DFT results

r2SCAN+rVV10 gives trigonal WMo<sub>3</sub>S<sub>6</sub>Te<sub>2</sub> (space group P3m1, no. 156) a theoretical band gap E<sub>g</sub> of 0.42 eV. SevenNet-l3i5 (machine-learned potential) gives hexagonal CsYS<sub>2</sub> (space group P6<sub>3</sub>/mmc, no. 194) a cell volume per atom of 29.6 A^3/atom. DFT-r2SCAN gives LuYO3 (space group P21/m) (remark: without LO-TO splitting) a highest phonon wavenumber at q = 0 (without LO–TO splitting) of 640 cm-1. DFT-PBEsol predicts that PtAg3 (space group P63/mmc) has a single-crystal elastic constant C33 of 248.3 GPa, a single-crystal elastic constant C44 of 36.68 GPa, a polycrystalline Poisson's ratio ν (Hill average) of 0.364, a longitudinal acoustic velocity (polycrystalline average) of 3.999 km/s, a transverse sound velocity v<sub>t</sub> of the polycrystalline aggregate of 1.846 km/s and a Debye characteristic temperature from elastic data of 245.0 K. mTASK gives BaIn2O4 (space group Fd-3m) (remark: doubtful) a harmonic mean of the directional hole effective masses of 2.965 m₀. DFT-HSE06 gives orthorhombic Mn<sub>2</sub>Al<sub>2</sub>SiGe (space group Imma, no. 74) (remark: doubtful) an E<sub>mix</sub> (ref. MnAlGe and MnAlSi, both P4/nmm) of 4.122 meV atom⁻¹. vdW-DF2 gives rhombohedral KSnSb (space group R3m, no. 160) a theoretical band gap E<sub>g</sub> of 0.29 eV. When KSnSb (P63mc) is measured, the optical gap is 0.54 eV (from a Tauc plot for an indirect gap, at an unstated temperature, by diffuse reflectance). DFT-r2SCAN predicts that monoclinic Al<sub>2</sub>SSe<sub>2</sub> (space group Cc, no. 9) has a length of lattice vector a of 11.65 Å, a lattice constant b of 6.643 Å, a length of lattice vector c of 7.361 Å, a crystallographic density D<sub>x</sub> of 3.325 g/cm3, an average nearest-neighbor distance of 2.282 Å and a β angle of the conventional unit cell of 121.2 degrees. HSE12 gives half-Heusler ZrIrAs (space group F-43m) a theoretical lowest direct bandgap of 1.328 eV. DFT-PBEsol predicts that orthorhombic Ta<sub>3</sub>MoCo<sub>2</sub> (space group Fmm2, no. 42) has a D(E) averaged from about 0.2 eV below to about 0.2 eV above E<sub>F</sub> of 0.887 states/eV per atom. r2SCANh predicts that rhombohedral Al<sub>3</sub>B<sub>2</sub>As<sub>5</sub> (space group R3m, no. 160) (+1.2% (10-10) biaxial strain) has a theoretical band gap E<sub>g</sub> of 1.22 eV. PET-OMAD-S (machine-learned potential) predicts that cubic CuInSn (space group F-43m, no. 216) (remark: without LO-TO splitting) has a highest phonon wavenumber at q = 0 (without LO–TO splitting) of 143 cm-1.